Q: What does GW (G0W0 from HSE06) give for rock-salt BN?
A: The calculated energy band gap is 2.22 eV.
As measured, BN (hexagonal, P63/mmc) has a band gap of 5.9 eV.

Q: What does DFT-HSE06 give for Bi1 Li1 S2 [R-3m, rhombohedral] (ε_biax = -1.5% in the (0001) plane)?
A: The calculated energy band gap is 2.11 eV.

Task: estimate the r²SCAN50 result for Ag1 Au1 Cs2 Te2 [P-6m2, hexagonal] (uniaxial strain ε = +0.5% along [0001]).
Answer: calculated energy band gap 2.65 eV

Q: What does DFT-HSE06 give for F6 Fr2 Ga1 Na1 [Fm-3m, cubic]?
A: The calculated energy band gap is 7.75 eV.

Q: What does DFT-HSE06 give for Ge1 Ti2 Zn1 [P4/mmm, tetragonal]?
A: The calculated energy band gap is 0.00 eV.

Q: What does DFT-PBEsol give for SrCaO4 [C2]?
A: The calculated energy band gap is 3.00 eV.

Task: estimate the DFT-r2SCAN result for Al2 As5 Ga2 In1 [Cm, monoclinic] (ε_biax = +1.2% in the (010) plane).
Answer: calculated energy band gap 1.01 eV

Q: What does GW (G0W0 from PBE) give for P1 S3 Sn1 [R-3, rhombohedral]?
A: The calculated energy band gap is 2.20 eV.

Q: What does DFT-r2SCAN give for Be1 S6 Zn5 [P3m1, trigonal]?
A: The calculated energy band gap is 3.03 eV.

Task: estimate the LAK result for Pb1 Pt4 [I4/m, tetragonal].
Answer: calculated energy band gap 0.00 eV

Q: What does PBEsol+SOC give for Nb2 S8 Ta1 Zr1 [P3m1, trigonal]?
A: The calculated energy band gap is 0.00 eV.

Q: What does DFT-r2SCAN give for Hg2 Se1 Te1 [Pmn2_1, orthorhombic] (using the Cd2SeTe cell parameters)?
A: The calculated energy band gap is 0.00 eV.

Q: What does DFT (LDA) give for Ga2 In2 N3 Sb1 [R3m, rhombohedral] (under 16 GPa pressure)?
A: The calculated energy band gap is 0.00 eV.

Task: estimate the PBEsol+D3 result for Al2 N1 P1 [Pmn2_1, orthorhombic] (under 3 GPa pressure) (remark: doubtful: the gap is so narrow that the bands may be crossed or inverted).
Answer: calculated energy band gap 0.11 eV

Q: What does MS0 give for Ca1 Mn2 Sb2 [P2_1/m, monoclinic]?
A: The calculated energy band gap is 0.00 eV.

Task: estimate the r²SCAN+D3(BJ) result for Ga3 In2 P2 Sb3 [R3m, rhombohedral].
Answer: calculated energy band gap 0.00 eV

Q: What does DFT-r2SCAN give for Ge2 La2 Se1 [R-3m, rhombohedral] (under 2 GPa pressure)?
A: The calculated energy band gap is 0.00 eV.

Task: estimate the DFT-HSE06 result for B1 Fe1 [Cmcm, orthorhombic] (strained +4.5% in shear between [100] and [001]).
Answer: calculated energy band gap 0.00 eV
In experiments on unstrained B1 Fe1 (Pnma), the band gap is 0 eV (a metal, no gap).

Q: What does r²SCAN+rVV10 give for Cs4 Pb1 Sb4 Sn3 [P3m1, trigonal] (ε_biax = -2.4% in the (10-10) plane)?
A: The calculated energy band gap is 0.45 eV.

Q: What does DFT-r2SCAN give for As1 Nb1 P3 Ta1 [Cm, monoclinic]?
A: The calculated energy band gap is 0.00 eV.

Task: estimate the PBE0 result for 1T-HfSe2 [P-3m1, trigonal] (uniaxial strain ε = -2.4% along [11-20]).
Answer: calculated energy band gap 1.66 eV
In the lab, unstrained HfSe2 (1T octahedral layered, P-3m1) shows a band gap of 1.13 eV.

Q: What does CAM-B3LYP give for cubic Cu3N (uniaxial strain ε = -1.5% along [111])?
A: The calculated energy band gap is 3.58 eV.
In the lab, unstrained Cu3N (anti-ReO3, Pm-3m) shows an optical gap of 1.92 eV (UV-vis absorption).

Task: estimate the r²SCAN+SOC result for TaWMo2N4 [P-3m1] (at 6 GPa).
Answer: calculated energy band gap 0.00 eV

Q: What does DD-RSH-CAM give for Ba2 Cd1 O6 Te1 [R-3, rhombohedral] (ε_biax = +2.4% in the (0001) plane)?
A: The calculated energy band gap is 4.04 eV.
When unstrained Ba2 Cd1 O6 Te1 (I4/m) is measured, the band gap is 3.3 eV (powder, diffuse reflectance).